DFT-PBEsol gives the (10-10) surface of GaNbC2 [P63mc] (8.9 Å film) a VBM depth below vacuum of 3.10 eV.
DFT-PBEsol gives the (11-20) surface of PdTeSe [P3m1] (3.9 Å film) a VBM depth below vacuum of 4.27 eV.
PBE+D4 predicts that a (11-20)-oriented film of gallium(III) antimonide (thickness ≈ 8 Å) has a VBM depth below vacuum of 4.68 eV.
DFT-PBEsol gives a (100)-oriented AgBiSCl2 surface [Cmcm, orthorhombic] (4.0 Å thick) a VBM depth below vacuum of 6.30 eV.
DFT-PBEsol gives a (110)-oriented SrCaPBr surface [P4/mmm, tetragonal] (12.3 Å thick) a VBM depth below vacuum of 3.32 eV.
DFT-PBEsol gives a (100)-oriented In2GaN3 surface [Cmc21, orthorhombic] (15.6 Å thick) a VBM depth below vacuum of 5.28 eV.
PBE+D3(BJ) predicts that the (010) surface of InGaAlP3 [Imm2] (7.9 Å film) has a VBM depth below vacuum of 5.38 eV.
DFT-PBEsol gives a (001)-oriented rock-salt tin monotelluride surface [Fm-3m, cubic] (15.7 Å thick) a VBM depth below vacuum of 4.12 eV.
DFT-PBE gives a nanosheet of CaFCl (remark: doubtful) a VBM depth below vacuum of 6.20 eV.
DFT (LDA) predicts that a sheet of TlI [Cmcm] (2 layers) has a VBM depth below vacuum of 5.28 eV. When TlI (Cmcm) is measured, the ionisation energy is 5.6 eV (p-type).
PBE+D4 predicts that the (11-20) surface of wurtzite GaAs [P63mc] (4.0 Å film) has a VBM depth below vacuum of 5.32 eV. In experiments on GaAs (phase not stated), the ionisation energy is 5.47 eV (photothreshold).
rSCAN gives a (11-20)-oriented ordered Cd0.5Hg0.5Te surface [P3m1, trigonal] (11.5 Å thick) a VBM depth below vacuum of 5.43 eV.
HSE06@PBE predicts that the (110) surface of orthorhombic tridymite (silicon dioxide) [C2221, orthorhombic] (13.1 Å thick) has a VBM depth below vacuum of 7.82 eV. Measurements on SiO2 (amorphous) find an ionisation energy of 9.4 eV.
DFT-r2SCAN predicts that a sheet of alpha-GeSe [Pnma] (2 layers) has a VBM depth below vacuum of 4.68 eV. As measured, GeSe (orthorhombic (GeS-type, Pnma)) has an ionisation energy of 5.47 eV (photoemission).
PBE+D3(BJ) gives a sheet of 1T-PtSe2 [P-3m1] (2 layers) a VBM depth below vacuum of 4.79 eV.
DFT (LDA) predicts that a nanosheet of boron monoarsenide [P63/mmc, hexagonal] (1-layer) has a VBM depth below vacuum of 5.10 eV.
revTPSS predicts that a (11-20)-oriented sodium bismuth disulfide surface [R-3m, rhombohedral] (8.1 Å thick) has a VBM depth below vacuum of 4.87 eV.
DFT-PBE predicts that the neutral point defect V_S (next to 1 Bi and 2 Sb) in a sheet of BiSb3S3Te3 (calculated in a cell of 20 atoms) (remark: doubtful) has a VBM depth below vacuum of 4.25 eV.
HSE06@PBE predicts that a (11-20)-oriented ordered Mg0.5Zn0.5O surface [P-6m2, hexagonal] (8.8 Å thick) has a VBM depth below vacuum of 6.31 eV.
PW91 gives the (110) surface of rutile (titania) (6.4 Å thick) a VBM depth below vacuum of 7.34 eV. In experiments on it, the ionisation energy is 8.2 eV ((110) face).
PBEsol+D3 gives a (100)-oriented SrCdGeTe4 surface [P-42m, tetragonal] (4.2 Å thick) a VBM depth below vacuum of 5.22 eV.
PBE+D3 gives a neutral Se vacancy in a sheet of GaSe (36-atom cell) a VBM depth below vacuum of 5.30 eV.
DFT-PBEsol predicts that the (11-20) surface of potassium hexafluorobromate(V) [R-3, rhombohedral] (3.8 Å thick) has a VBM depth below vacuum of 8.43 eV.
HSE06@PBE gives a (11-20)-oriented TlBiSeTe surface [R3m, rhombohedral] (8.7 Å thick) a VBM depth below vacuum of 4.88 eV.
DFT (LDA) gives a (10-10)-oriented wurtzite indium(III) antimonide surface (8.0 Å thick) a VBM depth below vacuum of 4.78 eV. Experiment gives InSb (F-43m) an ionisation energy of 4.8 eV (photoemission threshold).
PBE0@PBE predicts that a (11-20)-oriented ordered Sr0.5Ca0.5S0.5Te0.5 surface [R3m, rhombohedral] (4.4 Å thick) has a VBM depth below vacuum of 5.68 eV.
DFT (LDA) predicts that a (11-20)-oriented ordered In0.5Al0.5N surface [P3m1, trigonal] (5.0 Å thick) has a VBM depth below vacuum of 5.29 eV.
DFT-PBE predicts that a (100)-oriented NbVO5 surface [Pmn21, orthorhombic] (9.3 Å thick) has a VBM depth below vacuum of 6.75 eV.
DFT-PBEsol predicts that a (110)-oriented rock-salt strontium monoselenide surface (15.4 Å thick) has a VBM depth below vacuum of 4.12 eV.
DFT-PBEsol gives a (10-10)-oriented aluminium nitride surface (10.8 Å thick) a VBM depth below vacuum of 5.72 eV. As measured, AlN (P63mc) has an ionisation energy of 9.5 eV (air-exposed epitaxial film, unchanged after sputter and anneal, synchrotron ARUPS).
HSE06@PBE gives a sheet of Sb2S3 [C2/m] (1 layer) a VBM depth below vacuum of 6.52 eV.
DFT-PBEsol gives a nanosheet of SnBiSbSe4 (remark: doubtful) a VBM depth below vacuum of 5.47 eV.